First-principles data

LDA run on MoTiN2 [No. 160], on the lattice of HfTiN2 finished: density of states within about 0.2 eV of the Fermi energy = 0.594 states/eV per atom, mean Fermi velocity ⟨vF⟩ = 3.113 10⁵ m/s
PET-OMAD-S (machine-learned potential) run on Li2PdAl [No. 216] finished: cell volume per atom = 13.7 Å3/atom; vs lab value: volume 13.72 Å³/atom (diffraction)
r2SCAN run on fluorite-type lutetium dihydride, +2.25% biaxial strain in the (001) plane, other dimensions held finished: bulk resistivity at room temperature = 15.9 μΩ cm; vs lab value: unstrained LuH2 (cubic fluorite, Fm-3m): resistivity 9.3 μΩ cm (295 K, four-probe resistivity)
PBEsol run on rock-salt titanium carbide, at 9 GPa finished: a-axis length = 4.248 Å, ρ = 5.188 g cm⁻³, average nearest-neighbour interatomic distance = 2.124 Å, smallest first-neighbour distance of carbon = 2.124 Å, maximum distance from C to its first-shell neighbors = 2.124 Å, volumetric strain = -3.114 %; vs lab value: TiC (NaCl type, Fm-3m) at ambient pressure: a = 4.327 Å (298 K); TiC (cubic, Fm-3m) at ambient pressure: density 4.9 g/cm³
PBEsol run on B2 MgAg [No. 221], +3% biaxial strain in the (001) plane finished: calculated band gap = 0.00 eV; vs lab value: unstrained MgAg (Pm-3m): band gap 0 eV (metallic, no gap)
PBEsol on HSE06 bands+SOC run on B3 beryllium sulfide finished: one-third of the trace of the electron mobility tensor at 300 K = 564.5 cm²/Vs, isotropically averaged hole mobility (T = 300 K) = 153.2 cm²/Vs
PET-OMAD-S (machine-learned potential) run on LiBeSb [No. 129] finished: cell volume per atom = 17.4 Å3/atom; vs lab value: LiBeSb (P63mc): volume 16.78 Å³/atom (diffraction)
MACE-MPA-0+D3(BJ) (machine-learned potential) run on orthorhombic silicon disulfide, -2.4% biaxial strain in the (100) plane finished: cell volume per atom = 23.4 Å3/atom; vs lab value: unstrained SiS2 (Ibam): volume 24.65 Å³/atom (diffraction)
r2SCAN run on delta′-niobium nitride [No. 194], +2% biaxial strain in the (0001) plane, other dimensions held finished: min. optical phonon freq. at Γ (imag. as negative) = 151.5 cm⁻¹, phonon-induced electrical resistivity parallel to the basal plane at 300 K = 22.35 μΩ cm, c-axis electron-phonon resistivity at 300 K = 17.61 μΩ cm, electron-phonon coupling constant λ = 0.210, conduction-electron mean free path at 300 K = 13.03 nm; vs lab value: unstrained NbN (Fm-3m): electron–phonon coupling constant 0.906 (by McMillan's formula); unstrained NbN (cubic, Fm-3m): resistivity 58 μΩ cm; unstrained NbN (phase not stated): resistivity 78 μΩ cm
r2SCAN run on cubic cesium cadmium bromide finished: ΔEf = -1.58 eV/atom; vs lab value: CsCdBr3 (P63/mmc): formation enthalpy -743 kJ/mol (powder, 298.1 K, solution calorimetry)
PBEsol run on rhombohedral bismuth finished: cell volume per atom = 34.4 Å3/atom; vs lab value: volume 34.99 Å³/atom (4 K, diffraction)
r2SCAN run on PdAgSnSb [No. 156] finished: min. optical phonon freq. at Γ (imag. as negative) = 71.70 cm⁻¹
PBEsol run on Zn4Te3O [No. 215] finished: isotropic aggregate VS = 1.744 km s⁻¹, elastic-constant Debye temperature TD = 205.6 K
HSE06@PBE run on B6O [R-3m], -3% biaxial strain in the (0001) plane finished: calculated band gap = 2.96 eV
PET-OMAD-S+D3(BJ) (machine-learned potential) run on InAl2As2Sb [No. 119] finished: cell volume per atom = 25.8 Å3/atom
GW (G0W0 from PBE) run on sodium yttrium sulfide (NaYS2) [No. 166], at 2 GPa finished: calculated band gap = 3.54 eV; vs lab value: NaYS2 (R-3m): band gap 4.01 eV (doped, band edge in photoluminescence excitation)
PET-OMat-S (machine-learned potential) run on LuN2 [No. 225] finished: min. optical phonon freq. at Γ (imag. as negative) = 309.6 cm⁻¹
PBEsol run on TaNbSi [P3m1] finished: bulk resistivity at room temperature = 23.3 μΩ cm
LDA run on w-aluminum nitride, +2% biaxial strain in the (0001) plane, other dimensions held finished: hole eff. mass (directional harmonic avg.) = 0.658 mₑ, E(ε) − E(0) = 13.02 meV per atom, direction-averaged in-plane stress σip (positive for tension) = 9.917 GPa
HSE06@PBE run on K4ZnAs2 [R-3m], at 0.5 GPa finished: calculated band gap = 1.41 eV
r2SCAN run on VNb2CN2 [No. 187] finished: stiffness matrix element C33 = 825.8 GPa, stiffness matrix element C44 = 159.6 GPa, Drude plasma energy ħω_p averaged over directions = 3.749 eV, Drude ħω_p (ab-plane component) = 4.448 eV, direction-averaged ρλ = 14.91 10⁻¹⁶ Ω m², ab-plane ρ × λ = 10.71 10⁻¹⁶ Ω m²
r2SCAN run on fcc aluminum, -1% uniaxial strain along [001] finished: bulk resistivity at room temperature = 2.1 μΩ cm; vs lab value: unstrained Al (fcc, Fm-3m): resistivity 2.6 μΩ cm (273 K)
r2SCAN run on V [Im-3m] finished: cell volume per atom = 13.3 Å3/atom; vs lab value: volume 13.83 Å³/atom (diffraction)
PBEsol run on B2 ZrRu finished: cell volume per atom = 16.9 Å3/atom; vs lab value: volume 17.21 Å³/atom (diffraction)